Calculated properties

crystal & symmetry & system & theory & remark & result & measured \\
\hline
Mn2ZnS3 & Immm & +4.5% uniaxial strain along [001], other dimensions held & PBEsol & not the ground state & average distance from each atom to its closest neighbor 2.488 Å; d$_{min}$(S–first shell) 2.488 Å; longest center-to-vertex distance in the S coordination polyhedron 2.554 Å & - \\
GaAlPSb & P3m1 & - & HSE03 & - & calculated bandgap 0.00 eV & - \\
cubic BaTiO3 & Pm-3m & - & r2SCAN & - & conduction-band effective mass 0.64 m_0 & BaTiO3 (P4mm): electron mass = 6.5 m_e \\
Sn$_{2}$OF$_{5}$ & C2/m, no. 12 & - & PBEsol & - & calculated bandgap 1.78 eV & - \\
CsCl-type cesium auride & Pm-3m, no. 221 & - & PBE & - & volume per atom 40.6 Å³/atom & volume = 38.60 Å³/atom (293 K, diffraction) \\
PbCo$_{4}$Fe$_{2}$Si & R-3m, no. 166 & -0.5% (0001) biaxial strain & RPBE & - & electronic DOS in a window of about ±0.2 eV centered on the Fermi energy 0.639 states/eV per atom; degree of spin polarisation around E$_{F}$ -28.93 %; maximum local spin moment 2.749 μ_B & - \\
MoWS$_{2}$Se$_{2}$ & P-6m2, no. 187 & +0.5% (0001) biaxial strain & GW (G₀W₀@PBE) & - & calculated bandgap 0.98 eV & MoWS2Se2 (alloy, P63/mmc): optical gap = 1.74 eV (nanostructure, UV-Vis absorbance) \\
LiAg2 & P-3m1 & - & PET-OMat-S (machine-learned potential) & without LO-TO splitting & highest Γ-point phonon frequency 359 cm^-1 & - \\